Simulation summary

With PBEsol, we obtain for Li₂Fe₂PAs (space group P4mm, #99) (uniaxially strained by -2.25% along [001]) a density of states within about 0.2 eV of the Fermi level of 0.561 states/eV per atom.
Calculations on MgCd₄Se₅ (space group I4̄m2, #119) (uniaxially strained by +1% along [110]) with vdW-DF-cx yield an energy relative to the unstrained cell of 0.189 meV/atom and a uniaxial stress, positive in tension of 0.219 GPa.
Calculations on Pb₃Ti₂SnO₉ (space group Cm, #8) with PBE yield a hole mass (harmonic mean over directions) of 0.605 m_e.
With PBEsol, we obtain for Hf₂Ti₂C₃N (space group R3m, #160) a density of states within about 0.2 eV of the Fermi level of 0.175 states/eV per atom.
Calculations on HfZrSe₄ (space group P4/nbm, #125) with PBE yield a density of 6.731 g/cm³, a mean distance to the nearest neighbour of 2.654 Å, a lattice constant a of 6.663 Å, a lattice constant c of 6.508 Å and a mean distance from the Se site to its 2 nearest neighbours of 2.731 Å.
Calculations on PbCd2SeTe2 (space group Cm) with SevenNet-0 (machine-learned potential) yield a lowest optical phonon at the zone centre (negative if imaginary) of 14.74 cm⁻¹.
With LDA, we obtain for In₅GaP₆ (space group Pm, #6) a calculated band gap of 0.62 eV.
With LDA, we obtain for zinc-blende aluminum arsenide (space group F4̄3m, #216) (+1.5% [001]/[110] shear strain) a calculated smallest direct gap of 1.901 eV. As measured, unstrained AlAs (zinc blende, F-43m) has a smallest direct gap of 3.03 eV (300 K).
Calculations on Nb₃MoSe₈ (space group Pmm2, #25) ((010) in-plane biaxial strain of -3%) with PBE yield a calculated band gap of 0.00 eV.
Calculations on Rb₂K₂V₂O₅ (space group P2₁/c, #14) with r2SCAN yield a largest spin moment on one atom of 1.780 μB.
With HSE06@PBE, we obtain for TlI-type tin monosulfide a calculated band gap of 0.64 eV. When SnS (orthorhombic, Pnma) is measured, the band gap is 1.07 eV (ceramic).
With PBEsol, we obtain for Pb2STe (space group Pmm2) (+1.5% biaxial strain in the (100) plane) a volume of 31.1 Å³/atom.
With GFN1-xTB (tight binding), we obtain for SiGe (space group P3̄m1, #164) ((0001) in-plane biaxial strain of +4.5%) a lowest optical phonon at the zone centre (negative if imaginary) of 41.74 cm⁻¹.
With PBEsol, we obtain for Co₄GaGe₃ (space group R3, #146) ((112̄0) in-plane biaxial strain of +1%) a volume of 12.2 Å³/atom.
Calculations on HfNb₄C₂N₃ (space group R3m, #160) ((0001) in-plane biaxial strain of -1.6%) with PET-OMat-S (machine-learned potential) yield a volume of 11.2 Å³/atom.
Calculations on selenium disulfide (SeS₂) (space group C2, #5) ((010) in-plane biaxial strain of +2%) with LDA yield a volume of 21.4 Å³/atom.